Simulation summary

ZrTiS$_{4}$ in P3m1, neutral vacancy on the S sublattice (site 3 of 4), 24 atoms/cell
functional: HSE03
maximum local spin moment: 0.608 μ_B

VHf$_{2}$NbO$_{8}$ in C222
functional: PBE+U
maximum local spin moment: 1.839 μ_B

Sn$_{3}$SSe$_{5}$, Se-site Bi (site 3 of 5) in a sheet, site fraction 1/15
functional: r2SCAN
maximum local spin moment: 0.212 μ_B

H4FeO2Cl2 in C2/m
functional: r2SCAN
remark: doubtful: it relaxed to a cell whose proportions differ from the given one's by over 8%
maximum local spin moment: 3.647 μ_B

FeNi(11-20) in P-6m2, thickness t = 7.4 Å
functional: r2SCAN
maximum local spin moment: 3.125 μ_B

Al$_{3}$TiO$_{6}$ in R3
functional: HSE06
maximum local spin moment: 0.688 μ_B

MnSbS2Br in C2/m, (010) surface, 3.8 Å film
functional: PBE
maximum local spin moment: 4.617 μ_B

iron triantimonide skutterudite, Fe-site Ni, site fraction 1/8
functional: r2SCAN
maximum local spin moment: 1.202 μ_B

H$_{12}$CrN$_{4}$Cl$_{2}$I in C2/m
functional: LDA
maximum local spin moment: 3.116 μ_B

MnVO3 in R3c
functional: LAK
maximum local spin moment: 4.165 μ_B

MnPbCl$_{2}$I$_{2}$ in P2/m
functional: HSE06
maximum local spin moment: 4.560 μ_B

Ga5AlAs6 in R3, neutral As-on-Al antisite, 48-atom cell
functional: r2SCAN+rVV10
maximum local spin moment: 0.000 μ_B

CrVO$_{2}$Cl$_{2}$ in Pmm2, 2D sheet, 1-layer-thick film
functional: rev-vdW-DF2
maximum local spin moment: 2.880 μ_B

Si$_{2}$GeN$_{4}$ in P2$_{1}$/m, N-site C (site 2 of 4), site fraction 1/16
functional: LDA
maximum local spin moment: 0.508 μ_B

CdCl2-type CoCl2 in R-3m, sheet, 4 layers
functional: LDA
maximum local spin moment: 2.407 μ_B

CoLi$_{2}$Cl$_{4}$ in Cmmm
functional: r2SCAN
maximum local spin moment: 2.601 μ_B
measured: ordered moment 2.19 μB (for Co, in a crystal that orders only below 7 K, at 3.5 K, by neutron diffraction, on a powder)

MnLiF$_{3}$ in R-3
functional: PBEsol+U
maximum local spin moment: 4.616 μ_B

CdCuF4 in I4/mcm
functional: LDA+U
maximum local spin moment: 0.769 μ_B

MnP$_{2}$SnS$_{6}$ in C2, 2D sheet, 1-layer-thick film
functional: LDA
maximum local spin moment: 4.062 μ_B
hole effective mass (harmonic mean over directions): 0.715 m_0

Tl2VCS in P-6m2
functional: r2SCAN+rVV10
remark: doubtful
maximum local spin moment: 1.237 μ_B

PdCuNa$_{4}$F$_{8}$ in P-1
functional: PBEsol
maximum local spin moment: 0.695 μ_B

Ta$_{2}$FeMnO$_{8}$ in Cm
functional: PBEsol
maximum local spin moment: 3.855 μ_B
mixing enthalpy with respect to C2/m FeTaO$_{4}$ and C2/m MnTaO$_{4}$: -8.855 meV/atom

Ni$_{20}$Fe$_{3}$B$_{6}$ in Fm-3m
functional: PBEsol
maximum local spin moment: 3.211 μ_B

titanium dioxide(B) in C2/m, neutral vacancy on the Ti sublattice (6-fold site), 36 atoms/cell
functional: PBE
maximum local spin moment: 0.646 μ_B